When PbSO4 (space group Pmn21) is calculated with SevenNet-0 (machine-learned potential) (remark: without LO-TO splitting), the top optical phonon is 1047 cm⁻¹. Experiment gives PbSO4 (Pnma) a highest zone-centre phonon of 1157 cm⁻¹ (Raman).
We ran PBE+D3 on MgZnO2 (space group R-3m) (remark: doubtful; without LO-TO splitting) and found that its top optical phonon is 531 cm⁻¹.
We ran CHGNet 0.3.0 (machine-learned potential) on a sheet of TaS2 (remark: without LO-TO splitting) and found that its top optical phonon is 336 cm⁻¹.
We ran PET-OMAD-S+D3(BJ) (machine-learned potential) on BiSbSe3 (space group #160) ((0001) biaxial strain, ε_∥ = +1%, ε_⊥ = 0) (remark: without LO-TO splitting) and found that its top optical phonon is 195 cm⁻¹.
We ran PBE on tetragonal yttrium oxychloride (+1.5% equibiaxial strain in (110)) (remark: without LO-TO splitting) and found that its top optical phonon is 510 cm⁻¹.
When Al3Se2S (space group #8) is calculated with PET-OMat-S+D3(BJ) (machine-learned potential) (remark: without LO-TO splitting), the top optical phonon is 469 cm⁻¹.
We ran GFN1-xTB (tight binding) on Mo3ReS8 (space group Imm2) (remark: doubtful: it relaxed to a cell whose proportions differ from the given one's by over 8%; without LO-TO splitting) and found that its top optical phonon is 401 cm⁻¹.
When the strontium gallium niobium oxide Sr2GaNbO6 (space group #123) is calculated with SevenNet-l3i5 (machine-learned potential) (remark: without LO-TO splitting), the top optical phonon is 730 cm⁻¹.
When SrPbHfTiO6 (space group #47) is calculated with MACE-MPA-0 (machine-learned potential) (remark: without LO-TO splitting), the top optical phonon is 772 cm⁻¹.
We ran PBE+D3(BJ) on MgSn5O6 (space group Cm) (at 3 GPa) (remark: without LO-TO splitting) and found that its top optical phonon is 579 cm⁻¹.
When the indium gallium aluminum oxide In2GaAlO6 (space group #187) is calculated with MACE-MPA-0 (machine-learned potential) (remark: without LO-TO splitting), the top optical phonon is 685 cm⁻¹.
When GaAlP2 (space group P-4m2) is calculated with PBEsol (remark: without LO-TO splitting), the top optical phonon is 434 cm⁻¹.